Simulation summary

Compound; Symmetry; Case; experiment; Functional; Remark; Result
Mg2Sc2Pd5Pt7; I-42m; -; -; r²SCAN+SOC; doubtful: it includes the strain energy of another functional's geometry; E_mix (ref. MgScPd6 and MgScPt6, both P4/mmm) -5.772 meV atom⁻¹
Zn4SSeTe2; R3m; -; -; HSE06; -; "calculated widest gap in the density of states around E_F 1.262 eV; calculated occupied-unoccupied gap 1.262 eV"
BaMg5Au2 (010) surface; Immm; 12.4 Å film; -; PET-OMAD-S (machine-learned potential); -; surface energy γ 0.68 J/m²
SrCuMnTe3 (010) surface; P21/m; 6.2 Å film; -; r2SCAN; -; surface energy γ 0.43 J/m²
TiNiGe; P-62m; Zn substituting for Ni, 11.1% Zn; -; PBEsol; doubtful: the average over energy may be far from the value at the Fermi level itself, and can even change the other way; density of electronic states g(E) within roughly 0.4 eV on either side of the Fermi level 0.684 states/eV per atom
NbTa8; I4/mmm; -; -; MACE-MPA-0 (machine-learned potential); -; bulk modulus B 196 GPa
Mg3Au2In; P4/mmm; -; -; PBEsol; doubtful; density of electronic states g(E) within roughly 0.2 eV on either side of the Fermi level 0.326 states/eV per atom
Pt2SnGeSe2; P21; -; -; r2SCAN; -; formation energy from the elements -0.61 eV atom⁻¹
ScPdAg (110) surface; I4mm; 9.7 Å film; -; r²SCAN+rVV10; doubtful; density of electronic states g(E) within roughly 0.2 eV on either side of the Fermi level 0.540 states/eV per atom
TiRhCuAl; F-43m; Zn substituting for Al, 1 in 8; -; rev-vdW-DF2; doubtful: it includes the strain energy of another functional's geometry; substitution energy E_sub 0.91 eV
CaSb (10-10) surface; P63/mmc; 12.3 Å film; -; HISS; doubtful: it includes the strain energy of another functional's geometry; surface energy γ 0.47 J/m²
Ti2Si; I4/mcm; -; -; r2SCAN; -; formation energy from the elements -0.72 eV atom⁻¹
RhPt2Ga2 (0001) surface; P-3m1; 10.4 Å film; -; r²SCAN+SOC; doubtful; density of electronic states g(E) within roughly 0.2 eV on either side of the Fermi level 0.396 states/eV per atom
Sc2MnFeCGe2 (010) surface; Cm; 7.3 Å film; -; LDA; -; magnetic moment per atom 0.30 μB per atom
pyrochlore Ca2Sb2O7; -; Ca_Sb⁰ defect, 44-atom cell; -; r2SCAN; -; "mean radial shift ⟨Δr⟩ of the defect's first neighbours (negative if inward) 0.245 Å; maximum displacement of a host atom from its unrelaxed position 0.287 Å"
Hf4SeS; P-6m2; Zr_Hf defect (3-fold site), 1 in 16; -; LDA; doubtful: it includes the strain energy of another functional's geometry; substitution energy E_sub -0.05 eV
In3Te; P4/mmm; (110) surface, 5.6 Å film; -; SevenNet-l3i5 (machine-learned potential); -; surface energy γ 0.18 J/m²
CaLaZn; I4mm; V_Ca⁰ defect, 27-atom cell, from the pure elements; -; PET-OMat-S (machine-learned potential); -; ΔE_f 1.35 eV
La2AlSi; Pmc21; V_Al⁰ defect, 32-atom cell; -; r2SCAN; -; maximum displacement of a host atom from its unrelaxed position 0.135 Å
TiTe2; P63mc; sheet, 1 layer; bulk TiTe2 (P-3m1): band gap 0 eV (metallic, no gap); r²SCAN+D3(BJ); -; calculated bandgap 0.00 eV
La4RhPd; P4/mcc; V_La⁰ defect, 24-atom cell, from the pure elements; -; HSE06; doubtful: it includes the strain energy of another functional's geometry; ΔE_f 1.10 eV
Sr2Ni4GeSi; P-3m1; neutral Si-on-Ni antisite (next to 3 Ge and 3 Ni), 32-atom cell; -; r2SCAN; -; "mean radial shift ⟨Δr⟩ of the defect's first neighbours (negative if inward) -0.013 Å; maximum displacement of a host atom from its unrelaxed position 0.214 Å"
InGa3Al2AsSb5; P1; -; -; HSE06; -; E_mix (ref. Ga4Al2AsSb5 and In4Al2AsSb5, both C2) 8.647 meV atom⁻¹
HfTa2Al2; -; (100)-oriented slab, about 11 Å thick (on the ordered crystal's own axes); -; r2SCAN; -; density of electronic states g(E) within roughly 0.2 eV on either side of the Fermi level 0.841 states/eV per atom
α-PbO2-type SnO2; -; B_Sn defect, 1 in 8; -; PBEsol; -; "total spin magnetic moment of the cell 1 Bohr magnetons; max. atomic spin moment m_s 0.463 Bohr magnetons"
Zr2SbP; P63/mmc; -; -; PBEsol; -; atomic volume 20.6 Å3/atom
Cs2RbGaF6; Fm-3m; Se_F defect, 1 in 18; -; LDA; -; "calculated widest gap in the density of states around E_F 3.267 eV; calculated occupied-unoccupied gap 0.000 eV"
Mn7Fe; Fm-3m; V substituting for Mn (next to 12 Mn), 1 in 28; -; r2SCAN; doubtful: the cells may be in different spin or electronic states, so their differences needn't come from the stated change; "spin polarization near the Fermi level 10.35 %; total spin magnetic moment of the cell 1.948 Bohr magnetons; max. atomic spin moment m_s 2.499 Bohr magnetons"
La2AuIn8; P4/mmm; Ba_La defect, 1 in 8; -; HSE06; -; substitution energy E_sub 1.09 eV
KTlInTiCl6; R3; -; -; LDA; -; calculated bandgap 0.00 eV
MnTeMoO6; -; N substituting for O (3-fold site) in a sheet, 1 in 24; -; HSE06; "not the ground state; doubtful"; ionization potential 6.78 eV
ZrPd4Zn5; P4/mmm; V_Pd⁰ defect (next to 5 Pd, 8 Zn and 1 Zr), 40-atom cell; -; r2SCAN; -; "mean radial shift ⟨Δr⟩ of the defect's first neighbours (negative if inward) -0.058 Å; maximum displacement of a host atom from its unrelaxed position 0.188 Å"